[r²SCAN] BP (P63/mmc): volume per atom = 18.8 Å^3/atom; vs experiment: BP (F-43m): volume 11.77 Å³/atom (diffraction)
[GGA-PBE] trigonal PtBi2 (P31m, no. 157): volume per atom = 27.2 Å^3/atom; vs experiment: PtBi2 (Pa-3): volume 25.09 Å³/atom (diffraction)
[r²SCAN] RbZn2P3 (Imm2): volume per atom = 23.0 Å^3/atom
[r2SCAN+rVV10] InCrBr3 (C2/c): volume per atom = 29.0 Å^3/atom